According to MACE-MPA-0 (machine-learned potential), Y2TaNbO8 (C2) has a cell volume per atom of 13 Å³ per atom.
According to PET-OMAD-S (machine-learned potential), Co3NiSi8 (Cmmm) has a cell volume per atom of 13 Å³ per atom.
According to r2SCAN+SOC, Sr2TiSnO6 (Fm-3m) has a cell volume per atom of 13 Å³ per atom.
At the optB88-vdW level, HfZrSi2O8 (I-4m2) (-1.5% biaxial strain in the (001) plane) shows a cell volume per atom of 11 Å³ per atom.
At the SevenNet-0 (machine-learned potential) level, KCrO2 (C2/m) shows a cell volume per atom of 13 Å³ per atom. In experiments on KCrO2 (R-3m), the volume is 11.97 Å³/atom (diffraction).
At the rev-vdW-DF2 level, GeBi2Ga2Te7 (P3m1) shows a cell volume per atom of 30 Å³ per atom.
At the PET-OMat-S (machine-learned potential) level, Ta2W2MoN5 (C2) (at p = 4 GPa) shows a cell volume per atom of 10 Å³ per atom.
At the PBE+U level, Ni2OF2 (P42/nmc) shows a cell volume per atom of 17 Å³ per atom.
At the PET-OMat-S (machine-learned potential) level, MgSnSTe (P4/mmm) (at p = 1.5 GPa) shows a cell volume per atom of 25 Å³ per atom.
At the GGA-PBEsol level, hexagonal diamond Si (P63/mmc) shows a cell volume per atom of 20 Å³ per atom. Measurements on Si (Fd-3m) find a volume of 20.02 Å³/atom (298 K, diffraction).
According to GGA-PBEsol, TaSbO5 (I4mm) (at p = 20 GPa) has a cell volume per atom of 16 Å³ per atom.
At the SevenNet-l3i5 (machine-learned potential) level, Cs2PbSnI6 (P4/m) (at p = 6 GPa) shows a cell volume per atom of 39 Å³ per atom.
According to PET-OMat-S (machine-learned potential), Ag12Sn3Sb (Pmm2) (-0.8% uniaxial deformation along [001]) has a cell volume per atom of 20 Å³ per atom.
At the TPSS level, GeH (P42/mmc) shows a cell volume per atom of 12 Å³ per atom.
At the GGA-PBEsol level, TiWCP (R3m) (+1.2% (10-10) biaxial strain) shows a cell volume per atom of 13 Å³ per atom.
At the DFT-LDA level, HgBr2 (P42/nmc) (-3% (001) biaxial strain) shows a cell volume per atom of 30 Å³ per atom. Experimentally, unstrained HgBr2 (Cmc21) has a volume of 32.73 Å³/atom (diffraction).
According to GGA-PBE, SrPb3 (Pm-3m) has a cell volume per atom of 32 Å³ per atom. In the lab, SrPb3 (P4/mmm) shows a volume of 30.84 Å³/atom (diffraction).
At the r2SCAN meta-GGA level, KIn2CP (P4mm) (-0.75% (110) biaxial strain) shows a cell volume per atom of 25 Å³ per atom.
According to GGA-PBE, SnGe2Si2 (R3m) (-1.2% (0001) biaxial strain) has a cell volume per atom of 24 Å³ per atom.
According to Tersoff (force field), GeSi7 (P-4m2) (-3% (001) biaxial strain) has a cell volume per atom of 20 Å³ per atom.
At the GGA-PBE level, Sc4AlN5 (I4/mmm) (+2% uniaxial deformation along [100]) shows a cell volume per atom of 11 Å³ per atom.
At the GGA-PBE level, W3Mo5N8 (Cm) (+2% biaxial strain in the (001) plane) shows a cell volume per atom of 10 Å³ per atom.
At the rigid-ion Morse (force field) level, 2H-ScCuO2 (P63/mmc) shows a cell volume per atom of 13 Å³ per atom. Experiment gives it a volume of 12.77 Å³/atom (100 K, diffraction).
According to CHGNet 0.3.0 (machine-learned potential), NiIrSi2 (P21) (at p = 12 GPa) (remark: doubtful: it relaxed to a cell whose proportions differ from the given one's by over 8%) has a cell volume per atom of 12 Å³ per atom.
At the GGA-PBE level, BaZrSn2O7 (Imma) shows a cell volume per atom of 14 Å³ per atom.
According to r2SCAN meta-GGA, PbGeSi4N8 (Pm) has a cell volume per atom of 12 Å³ per atom.
At the GGA-PBE level, EuPd2Ge2 (P4/nmm) (at p = 8 GPa) shows a cell volume per atom of 18 Å³ per atom.
According to GGA-PBE, MoIrSiGe (Pmm2) has a cell volume per atom of 14 Å³ per atom.
According to GGA-PBE, CsNbO3 (R3m) has a cell volume per atom of 16 Å³ per atom. Experimentally, CsNbO3 (P21/c) has a volume of 18.67 Å³/atom (diffraction).
At the GGA-PBEsol level, NaFeF3 (Cmcm) (treated as non-magnetic) shows a cell volume per atom of 10 Å³ per atom. Measurements on NaFeF3 (Cmcm) find a volume of 11.95 Å³/atom (300 K, diffraction).
According to PET-OMAD-S (machine-learned potential), IrRh (P4/mmm) (-1.5% (001) biaxial strain) has a cell volume per atom of 14 Å³ per atom.
At the LAK level, Sr2ScNbO6 (I4/m) (-1.5% uniaxial strain along [100]) shows a cell volume per atom of 13 Å³ per atom.